Simulation summary

r2SCAN+rVV10 predicts that orthorhombic CsCuZrS3 (Cmcm) has a reaction energy for loss of solid sulfur of 1.79 eV per S atom and a first-step mass loss due to S release of 5.6 %. When La2ZrS5 (Pnma) is measured, the density is 5.05 g/cm³. r2SCAN+rVV10 predicts that orthorhombic La2ZrS5 (Pbam) has a mass density of 4.86 g/cm³ and a cohesive energy per atom of 6.01 eV/atom. DFT-r2SCAN predicts that cubic LiAgBe4 (F-43m) has a magnetic moment per atom of 0.00 Bohr magnetons per atom. r2SCAN+rVV10 gives monoclinic Ni2MnSe4 (C2/m) a ΔHf of -0.48 eV/atom. DFT-r2SCAN predicts that Rb5Pb6O9 (C2/m) has a mass density of 5.81 g/cm³, an energy relative to the most stable decomposition products of 94 meV per atom, a cohesive energy per atom of 3.58 eV/atom and a DOS at the Fermi level of 0.28 per eV per atom. DFT-HSE06 predicts that tetragonal CsAlF4 (P4/mmm) has a computed smallest valence-to-conduction band separation at the same k-point of 9.83 eV, a mass density of 4.28 g/cm³ and an energy relative to the most stable decomposition products of 14 meV per atom. DFT-PBE gives Li6OS2 (P-3m1) a ΔHf of -1.44 eV/atom. DFT-r2SCAN predicts that Ca3CdPb2 (P4/nmm) has a magnetic moment per atom of 0.00 Bohr magnetons per atom. r2SCAN+rVV10 gives cubic MoCl3 (Pm-3m) a computed band gap of 0.93 eV. r2SCAN+rVV10 predicts that LiFeSe2 (R3m) has a maximum local magnetic moment of 3.49 Bohr magnetons, a magnetic polarization J of 0.00 T and a magnetic energy difference ΔE = E_other − EFM (lowest-energy other order) of -256.7 meV per magnetic atom. As measured, Hf2S (P63/mmc) has a density of 11 g/cm³ (x-ray). HSE06+D3 predicts that hexagonal Hf2S (P63/mmc) has a mass density of 11.75 g/cm³ and an energy relative to the most stable decomposition products of 137 meV per atom. Experiment gives Cu2S (Fm-3m) a density of 5.6 g/cm³ (β, cubic CaF2 type). Experiment gives Cu2S (phase not stated) a cohesive energy of 3.55 eV per atom (heats of formation). r2SCAN+rVV10 predicts that antifluorite Cu2S has a mass density of 6.34 g/cm³, an energy relative to the most stable decomposition products of 95 meV per atom and a cohesive energy per atom of 3.91 eV/atom. DFT-HSE06 gives rhombohedral K9Y4Sb7 (R3m) a computed smallest valence-to-conduction band separation at the same k-point of 1.10 eV. DFT-HSE06 predicts that orthorhombic Rb2Li2PtSe3 (Immm) has a computed band gap of 1.93 eV. DFT-HSE06 predicts that K2RuTaO6 (P4/mmm) has a maximum local magnetic moment of 1.47 Bohr magnetons and a magnetic polarization J of 0.00 T. Experimentally, Mg3CdTe4 (alloy, F-43m) has a band gap of 2.8 eV (film). DFT-HSE06 gives Mg3CdTe4 (P-4m2) a computed band gap of 2.77 eV. DFT-r2SCAN predicts that tetragonal KIrCl2F4 (P42/mcm) has a mass density of 3.80 g/cm³, an energy relative to the most stable decomposition products of 28 meV per atom and a cohesive energy per atom of 3.49 eV/atom. In the lab, Sr2NiMoO6 (I4/m) shows an ordered moment of 1.88 μB (for Ni, at 20 K, by neutron diffraction, on a powder). r2SCAN+rVV10 predicts that Sr2NiMoO6 (I4/m) has a maximum local magnetic moment of 1.65 Bohr magnetons, a magnetic polarization J of 0.00 T and a magnetic energy difference ΔE = E_other − EFM (lowest-energy other order) of -6 meV per magnetic atom. r2SCAN+rVV10 predicts that rhombohedral SrGa3Te4 (R-3m) has a computed smallest valence-to-conduction band separation at the same k-point of 1.06 eV. DFT-r2SCAN predicts that monoclinic WReB (C2/m) has a magnetic moment per atom of 0.00 Bohr magnetons per atom. DFT-r2SCAN gives tetragonal Pt5CdAs (P4/mmm) a shear modulus of 64 GPa and an E-modulus of 173 GPa. DFT-r2SCAN gives hexagonal Lu2Ir3Al (P63/mmc) (spin-unpolarized) a computed band gap of 0.00 eV. DFT-r2SCAN predicts that monoclinic VO2F (Cc) has a ΔHf of -2.59 eV/atom. DFT-r2SCAN predicts that monoclinic Co4BP3 (Pm) has a B0 of 226 GPa. DFT-r2SCAN gives tetragonal LaPt2Sn2 (P4/nmm) a mass density of 11.19 g/cm³, a cohesive energy per atom of 5.34 eV/atom and a DOS at the Fermi level of 0.53 per eV per atom. a test of r2SCAN's magnetic order (no splitting calculated) predicts that tetragonal BaNd2CuO5 (P4/mbm) has an average altermagnetic spin splitting (HSE06) of 0.000 eV. DFT-r2SCAN gives tetragonal LaNiIrAs2 (P4/nmm) a ΔHf of -0.91 eV/atom. DFT-r2SCAN gives tetragonal ScPdCuAu (P4/nmm) a cell volume per atom of 16.0 Å³ per atom. In experiments on BaCeO3 (Pnma), the volume is 17.11 Å³/atom (diffraction). DFT-r2SCAN gives orthorhombic BaCeO3 (Imma) a cell volume per atom of 17.2 Å³ per atom. r2SCAN+U+rVV10 predicts that cubic Cs2InCrCl6 (Fm-3m) has a cell volume per atom of 29.1 Å³ per atom. r2SCAN+rVV10 gives Gd4BiO4Br (C2/m) a magnetic moment per atom of 0.00 Bohr magnetons per atom. DFT-HSE06 gives tetragonal CsTiF4 (P4/mmm) a magnetic moment per atom of 0.00 Bohr magnetons per atom.